First-principles data

## Pt$_{2}$Al (space group Pnma), (100) slab, 8.1 Å thin film
HSE06 hybrid DFT results
computed electronic band gap: 0.0 eV

## WMoS$_{3}$Se (space group Pmn2$_{1}$), sheet, 3-layer stack
HSE06+D3 results
computed electronic band gap: 1.4 eV

## NpO2F2 (space group R-3m), sheet, 2 layers
r2SCAN+rVV10 results
remark: doubtful
computed electronic band gap: 0.0 eV

## InGa$_{2}$Sc$_{3}$N$_{6}$ (space group Amm2)
GW (G0W0 from r2SCAN) results
computed electronic band gap: 1.2 eV

## NiHfAs2 (space group P4/nmm), (100) surface, 9.5 Å film
HSE06 hybrid DFT results
computed electronic band gap: 0.0 eV

## CuAsO$_{2}$ (space group C2)
r2SCAN meta-GGA results
computed electronic band gap: 2.2 eV

## Nb$_{2}$CuZn$_{3}$ (space group P6$_{3}$/mmc), (10$\bar{1}$0) slab, 4.3 Å thin film
BEEF-vdW results
computed electronic band gap: 0.0 eV

## CuCd$_{2}$InSe$_{4}$ (space group Cm)
vdW-DF2 results
computed electronic band gap: 0.0 eV
measured: CuCd2InSe4 (alloy, F-43m): band gap = 1.05 eV

## KRh$_{2}$P$_{2}$ (space group I4/mmm), (101) slab, 7.4 Å thin film
r2SCAN+SOC results
computed electronic band gap: 0.0 eV

## MgGa2O4 (space group R3m)
GW (G0W0 from HSE06) results
computed electronic band gap: 5.4 eV

## Ni$_{2}$CuAl (space group I$\bar{4}$m2)
r2SCAN meta-GGA results
computed electronic band gap: 0.0 eV

## Ta$_{2}$Nb$_{5}$ (space group I4/mmm), (110) slab, 11.6 Å thin film
HSE06 hybrid DFT results
computed electronic band gap: 0.0 eV

## YNiSn (space group P$\bar{6}$2m)
GGA-PBEsol results
computed electronic band gap: 0.0 eV

## PtBi$_{2}$Se (space group R$\bar{3}$m), (11$\bar{2}$0) slab, 4.0 Å thin film
HSE06 hybrid DFT results
computed electronic band gap: 0.0 eV

## ZrNb$_{2}$Te$_{6}$ (space group C2/m), sheet, 2-layer stack
HSEsol results
computed electronic band gap: 0.0 eV

## Pb$_{5}$S$_{3}$SeTe (space group Imm2), (100) slab, 6.4 Å thin film
HISS+SOC results
computed electronic band gap: 0.0 eV